Computed values

InGeSe (R-3m); G0W0 with spin-orbit coupling; computed electronic band gap: 0.8 eV
MgTi3N (Pm-3m, No. 221); r²SCAN; computed electronic band gap: 0.0 eV
kesterite-type CCdTS; HSE06; computed electronic band gap: 1.1 eV; vs expt.: Cu2CdSnS4 (stannite, I-42m): band gap 1.29 eV (direct)
Hf4CuN2 (P63/mmc); HSE06; computed electronic band gap: 0.0 eV
scheelite-type lutetium orthovanadate (I4_1/a, No. 88); HSE06; computed electronic band gap: 4.2 eV; vs expt.: LuVO4 (I41/amd): band gap 3.79 eV (normal-incidence reflectance maximum)
TaCd7Sn8Sb8As8 (P1, No. 1); HSE06; computed electronic band gap: 0.0 eV
Cu2SnSe2S (Cc, No. 9); HSE06; computed electronic band gap: 0.5 eV
CaRuPF (P4/nmm, No. 129); r²SCAN; computed electronic band gap: 0.0 eV